Calculated properties

When CuAu-ordered GaAs<sub>0.5</sub>Sb<sub>0.5</sub> (P-4m2) is calculated with DFT-PBEsol (remark: doubtful), the Voigt–Reuss–Hill shear modulus is 31.50 GPa, the Young's modulus (Voigt–Reuss–Hill average) is 80.49 GPa, the elastic stiffness constant C<sub>11</sub> is 102.8 GPa, the elastic stiffness constant C<sub>12</sub> is 34.37 GPa, the elastic stiffness constant C<sub>13</sub> is 43.69 GPa and the elastic stiffness constant C<sub>33</sub> is 93.66 GPa. We ran DFT-PBEsol on cotunnite-type lead(II) fluoride and found that its ρ is 8.581 g/cc, its mean distance to the closest neighbouring atom is 2.424 Å, its unit-cell parameter a is 6.408 Å, its unit cell dimension b is 3.864 Å, its c-axis length is 7.666 Å and its average first-shell bond length around the F site is 2.527 Å. Measurements on it find a density of 8.37 g/cm³ (α, PbCl2 type, X-ray) and a = 6.447, b = 3.902, c = 7.651 Å (cotunnite (alpha), powder, 300 K, Pnma setting, x-ray diffraction, on the paper's own axes). We ran PET-MAD-S 1.6 (machine-learned potential) on cubic CdLi<sub>6</sub>Cl<sub>8</sub> (Fm-3m) and found that its wavenumber of the lowest-lying optical phonon at the Brillouin zone centre (negative if imaginary) is 83.10 cm-1. We ran DFT-PBE on monoclinic ordered NbMoSe<sub>2.5</sub>S<sub>0.5</sub> (Pm) ((001) in-plane biaxial strain of +1.6%) and found that its largest Se–ligand distance in the first coordination shell is 3.156 Å and its out-of-plane strain ε<sub>⊥</sub> for the (001) orientation is -0.565 %. When bcc antimony is calculated with PBE+D3(BJ), the density of electronic states g(E) within roughly 0.4 eV on either side of the Fermi level is 0.602 states/eV per atom, the Voigt–Reuss–Hill shear modulus is 28.37 GPa, the Young's modulus (Voigt–Reuss–Hill average) is 74.94 GPa, the VRH Poisson's ratio is 0.321, the longitudinal sound speed in the polycrystalline material is 3.702 km s⁻¹ and the transverse sound velocity v<sub>t</sub> of the polycrystalline aggregate is 1.901 km s⁻¹. Measurements on Sb (A7, R-3m) find a shear modulus of 20.7 GPa. Measurements on Sb (R-3m) find a transverse speed of sound of 1800 m/s (295 K). Measurements on Sb (rhombohedral, R-3m) find a Young's modulus of 78 GPa, a Poisson's ratio of 0.33 (polycrystal, derived from measured elastic moduli) and a longitudinal speed of sound of 3140 m/s (293 K). We ran DFT (r2SCAN) on monoclinic NiPt<sub>2</sub>CoGe<sub>4</sub> (Pm) (-0.8% uniaxial deformation along [100]) and found that its atomic volume is 14.7 Å^3/atom. We ran DFT-PBEsol on rock-salt VO (Fm-3m) (remark: not the ground state; doubtful) and found that its atomic volume is 8.8 Å^3/atom. In experiments on it, the volume is 8.57 Å³/atom (diffraction). We ran DFT-PBEsol on cubic Mg<sub>3</sub>Sb<sub>2</sub>P<sub>4</sub> (P-43m) (remark: without LO-TO splitting) and found that its highest optical phonon frequency at Γ is 310 cm-1. When CuAu-ordered Ga<sub>0.5</sub>Al<sub>0.5</sub>N is calculated with WC, the atomic volume is 11.0 Å^3/atom. When rock-salt strontium sulphide (Fm-3m) is calculated with SevenNet-l3i5+D3(BJ) (machine-learned potential), the bulk modulus K is 53 GPa. In experiments on it, the bulk modulus is 58 GPa (powder). When monoclinic GaIn<sub>5</sub>P<sub>3</sub>As<sub>3</sub> (Cm) is calculated with PET-MAD-S 1.6 (machine-learned potential), the Voigt–Reuss–Hill shear modulus is 29.63 GPa and the Young's modulus (Voigt–Reuss–Hill average) is 76.47 GPa. We ran r²SCAN+rVV10 on 3R-tantalum(IV) sulfide (R3m) and found that its atomic volume is 19.6 Å^3/atom. As measured, TaS2 (Fmm2) has a volume of 35.06 Å³/atom (diffraction). We ran PBE+D3(BJ) on cubic BiRb<sub>3</sub> (remark: doubtful: the gap is so narrow that the bands may be crossed or inverted) and found that its theoretical energy band gap is 0.14 eV. When MgCdCu4Si2Se8 (Pm) (+2% biaxial strain in the (001) plane) is calculated with DFT-PBEsol, the electron band mass is 0.08 mₑ. When monoclinic TiNbSi<sub>4</sub> (C2/m) ((001) in-plane biaxial strain of -0.75%) is calculated with DFT-PBEsol, the density of electronic states g(E) within roughly 0.4 eV on either side of the Fermi level is 0.389 states/eV per atom, the strain energy per atom is 1.083 meV per atom and the mean in-plane stress σ<sub>∥</sub> (positive = tensile) is -1.893 GPa. We ran DFT (LDA) on orthorhombic ScBN<sub>2</sub> (Pmmn) and found that its density of electronic states g(E) within roughly 0.2 eV on either side of the Fermi level is 0.166 states/eV per atom. We ran DFT-PBE on monoclinic ordered K<sub>0.5</sub>Na<sub>0.5</sub>HTe (Pm) and found that its electron band mass is 0.30 mₑ. When monoclinic ordered LuGa<sub>0.5</sub>Al<sub>0.5</sub>O<sub>3</sub> (Cm) is calculated with SevenNet-l3i5 (machine-learned potential), the bulk modulus K is 116 GPa. We ran r²SCAN+D3(BJ) on monoclinic molybdenum sulfide selenide (C2/m) (+2% biaxial strain in (100), no Poisson relaxation) and found that its electron band mass is 0.63 mₑ. We ran DFT-PBEsol on hexagonal ordered W<sub>0.75</sub>Mo<sub>0.25</sub>Te<sub>2</sub> (P-6m2) (-2.4% uniaxial deformation along [11-20]) (remark: doubtful) and found that its electron band mass is 0.44 mₑ. When orthorhombic ordered Hf<sub>0.5</sub>Ti<sub>0.5</sub>Se<sub>2</sub> (Cmmm) (+1.5% uniaxial deformation along [100]) is calculated with DFT-PBEsol, the atomic volume is 23.9 Å^3/atom. When hexagonal ordered W<sub>0.5</sub>Mo<sub>0.5</sub>STe (P-6m2) is calculated with DFT (LDA), the atomic volume is 20.3 Å^3/atom. When Ni6InAs (P4/mmm) (-1% biaxial strain in the (001) plane) is calculated with DFT-PBE, the unit-cell parameter a is 3.635 Å, the c-axis length is 7.390 Å, the ρ is 9.216 g/cc, the mean distance to the closest neighbouring atom is 2.526 Å, the shortest In–neighbor distance in the first coordination shell is 2.570 Å and the largest In–ligand distance in the first coordination shell is 2.674 Å. We ran HSE03 on GeBiSbTe4 (R-3m) (+2% uniaxial strain along [1-100], other dimensions held) and found that its theoretical direct band gap is 0.588 eV. Experiment gives unstrained GeBiSbTe4 (trigonal, R-3m) a band gap of 0.2 eV.